Computed values

## trigonal dizirconium carbide (space group P-3m1, #164)
LAK results
calculated band gap: 0.00 eV

## tetragonal Cd2NF (space group I41/amd, #141)
LDA results
calculated band gap: 0.00 eV
expt.: Cd2NF (alloy, Fm-3m): optical gap = 2.48 eV (298 K, UV-vis diffuse reflectance)

## tetragonal Pb2TiSnO6 (space group P4mm, #99)
HSE06 results
calculated band gap: 2.92 eV

## monoclinic TeSe2 (space group C2/m, #12), (100) biaxial strain, ε = -3%
LDA results
calculated band gap: 0.39 eV

## monoclinic K2Ag2ThS4 (space group C2/m, #12), under uniaxial strain of -0.8% in the [100] direction
HSE06 results
calculated band gap: 2.45 eV

## CsRbNa2Ti2O6 (space group Amm2), +1.2% uniaxial strain along [100]
PBEsol results
calculated band gap: 3.56 eV

## MgNiP (space group P63/mmc)
PBEsol+DMFT results
calculated band gap: 0.00 eV

## tetragonal NbVW (space group I4mm, #107)
SCAN+rVV10 results
calculated band gap: 0.00 eV

## tetragonal MgIn2SnAs4 (space group I-42m, #121)
PBE0+SOC results
calculated band gap: 1.34 eV

## Cd2Mg3S3Se2 (space group R3m)
mBJ results
calculated band gap: 2.76 eV

## monoclinic Cu2ZnCdV2O8 (space group C2/m, #12), (001) biaxial strain, ε = +3%
HSE06 results
calculated band gap: 2.56 eV

## monoclinic HfPtS2Se2 (space group C2/m, #12)
HSE06 results
calculated band gap: 0.94 eV

## rhombohedral Hg2Cd2S3Te (space group R3m, #160)
HSE06 results
calculated band gap: 0.00 eV

## trigonal NbW4Mo (space group P3m1, #156)
rMS-RPBEl results
calculated band gap: 0.00 eV

## tetragonal Pt4S3O (space group I-42m, #121)
AM05 results
calculated band gap: 0.00 eV

## hexagonal TaTi3CN3 (space group P-6m2, #187)
HSE06 results
calculated band gap: 0.00 eV